DFT results

Q: What does GGA-PBEsol give for tetragonal LiBiO2 [#141] (remark: doubtful)?
A: The calculated band gap is 0.37 eV.

Q: What does GGA-PBE give for trigonal Cd6S3Se2Te [#157] (-1.5% uniaxial strain along [1-100])?
A: The mean transverse strain is 0.507 %.

Q: What does GGA-PBE give for hexagonal BaSrMn2O6 [#187] (-1.2% uniaxial strain along [1-100]) (remark: not the ground state; doubtful: the gap is so narrow that the bands may be inverted)?
A: The mean electron mass is 0.83 electron masses.

Q: What does r²SCAN give for tetragonal MgCu6Zn [#123] (+1.6% biaxial strain in the (110) plane, other dimensions held)?
A: The density of states within about 0.2 eV of the Fermi level is 0.288 states/eV per atom, the energy relative to the unstrained cell is 5.081 meV/atom and the mean in-plane stress, positive in tension is 4.340 GPa.

Task: estimate the GGA-PBEsol result for trigonal Ag2ThN2 [#147] (at 6 GPa).
Answer: hole mass (harmonic mean over directions) 1.091 m_e

Task: estimate the DFT-LDA result for trigonal In3BN4 [#156].
Answer: calculated smallest direct gap 0.277 eV

Task: estimate the SCAN result for Ni2InBi [Immm].
Answer: calculated band gap 0.00 eV

Task: estimate the GGA-PBE result for orthorhombic SrNiOS [#47] (remark: doubtful).
Answer: spin polarisation near the Fermi level -55.37 % and largest spin moment on one atom 0.450 μB

Q: What does GFN1-xTB (tight binding) give for monoclinic SnSi5C6 [#6]?
A: The volume is 11.5 Å³ per atom.

Task: estimate the GGA-PBEsol result for cubic SrEuTi2O6 [#225] (at 3 GPa).
Answer: volume 11.6 Å³ per atom

Task: estimate the GGA-PBEsol result for CaC2-type strontium carbide (+1.5% uniaxial strain along [110]) (remark: without LO-TO splitting).
Answer: top optical phonon 1840 cm⁻¹
When unstrained SrC2 (I4/mmm) is measured, the highest zone-centre phonon is 1850 cm⁻¹ (powder).

Q: What does SCAN give for orthorhombic CoAg3 [#25] (remark: doubtful: it includes the strain energy of another functional's geometry)?
A: The energy of formation is 0.28 eV per atom.